Calculated properties

TaVP2O10 (#99), at 6 GPa by PET-OMat-S (machine-learned potential) => atomic volume 11.4 Å3/atom
TaNbVN3 (#156), +0.5% biaxial strain in the (0001) plane by rev-vdW-DF2 => atomic volume 10.2 Å3/atom
TiWPt2Al4 (#25), -3% biaxial strain in the (001) plane by PET-MAD-S 1.6 (machine-learned potential) => atomic volume 14.7 Å3/atom
MnCo3Al2Ga2 (#99) by PBEsol => atomic volume 11.7 Å3/atom
Mo4AuGeC2 (#187), -1.6% uniaxial strain along [11-20] by r2SCAN => atomic volume 13.5 Å3/atom
Zr2Co2Li (#71) by MS2 => atomic volume 15.3 Å3/atom
KLiVF6 (#149) by PBEsol => atomic volume 13.1 Å3/atom
silica (#182), -1.6% uniaxial strain along [0001] by rigid-ion Morse (force field) (remark: doubtful) => atomic volume 16.9 Å3/atom; vs measured: unstrained SiO2 (P3221): volume = 12.56 Å³/atom (298 K, diffraction)
Lu3Ga2Al2N7 (#160) by r2SCAN => atomic volume 10.8 Å3/atom
V2Pd (#63) by PBEsol => atomic volume 13.4 Å3/atom
potassium hexafluorobromate (#166) by r2SCAN => atomic volume 15.9 Å3/atom
C2H8ClNOSn (#2) by r²SCAN+D3(BJ) => atomic volume 11.4 Å3/atom
Hg3Be5S7Se (P3m1), +1.6% biaxial strain in the (10-10) plane by r2SCAN => atomic volume 19.0 Å3/atom
C12H4F4I2O2 (#2) by r²SCAN+D3(BJ) => atomic volume 13.7 Å3/atom; vs measured: volume = 14.75 Å³/atom (296 K, diffraction)
V3CP (#63) by PBEsol => atomic volume 11.1 Å3/atom
LiBaPb3B3N6 (#166) by r2SCAN => atomic volume 15.5 Å3/atom
Pb7S5Se2 (#12), +3% biaxial strain in the (001) plane by PBEsol => atomic volume 27.3 Å3/atom
MoAlO2 (#166), at 8 GPa by mBEEF => atomic volume 10.5 Å3/atom
In2GaAl2As5 (#119) by mBEEF => atomic volume 25.1 Å3/atom
CaBiSeS (#160) by r2SCAN => atomic volume 26.4 Å3/atom
Ga2AlB2P5 (#160) by PBEsol => atomic volume 16.6 Å3/atom
KRb5Ag2Br4 (#12), -1.5% uniaxial strain along [100] by MACE-MPA-0 (machine-learned potential) => atomic volume 43.3 Å3/atom
TaPd2 (#71) by optB88-vdW => atomic volume 15.9 Å3/atom; vs measured: volume = 15.36 Å³/atom (diffraction)
NbTa2SiC4 (#156) by PBEsol => atomic volume 13.0 Å3/atom